Computed values

Calculations on PdPtSn2S8 [P-1] with rev-vdW-DF2 yield an average volume per atom of 21.0 Å³/atom.
With r2SCAN meta-GGA, we obtain for CdZnS2 [R3m] an average volume per atom of 22.4 Å³/atom.
Calculations on KAuTe [F-43m] with mBEEF yield an average volume per atom of 29.8 Å³/atom. Experimentally, KAuTe (P63/mmc) has a volume of 30.36 Å³/atom (diffraction).
Calculations on MoHf2S6 [R-3] with vdW-DF-cx (remark: doubtful) yield an average volume per atom of 19.9 Å³/atom.
Calculations on La2RhPd [Amm2] with HISS yield an average volume per atom of 24.8 Å³/atom.
With MACE-MPA-0 (machine-learned potential), we obtain for Y2ZrP3 [I4/mmm] an average volume per atom of 21.2 Å³/atom.
With vdW-DF3-opt2, we obtain for LiNbO3 [P4mm] an average volume per atom of 12.6 Å³/atom. When LiNbO3 (R3c) is measured, the volume is 10.61 Å³/atom (293 K, diffraction).
Calculations on ordered CrTe1.25Se0.75 [R3] with r2SCAN+rVV10 yield an average volume per atom of 22.7 Å³/atom.
Calculations on MnCo [Pmma] (at 4 GPa) with MEAM (force field) yield an average volume per atom of 11.2 Å³/atom.
With HSE06 hybrid DFT, we obtain for In2Ga2PSb3 [P3m1] an average volume per atom of 29.6 Å³/atom.
Calculations on Cd5HgSe4Te2 [P3m1] (+3% uniaxial strain along [11-20]) with HSE06 hybrid DFT yield an average volume per atom of 31.4 Å³/atom.
Calculations on TaVCu6Zn4 [I4/mmm] with DFT (PBEsol) yield an average volume per atom of 12.6 Å³/atom.
With HSE06 hybrid DFT, we obtain for PbTe [P63/mmc] an average volume per atom of 35.2 Å³/atom. Measurements on PbTe (Fm-3m) find a volume of 29.18 Å³/atom (diffraction).
Calculations on InAuZrCl6 [P3m1] with SCAN yield an average volume per atom of 32.0 Å³/atom.
With DFT (PBEsol), we obtain for TaRhNi2 [P4/mmm] an average volume per atom of 12.7 Å³/atom.
Calculations on Sn2PbTe3 [P6322] with HSE03 yield an average volume per atom of 33.7 Å³/atom.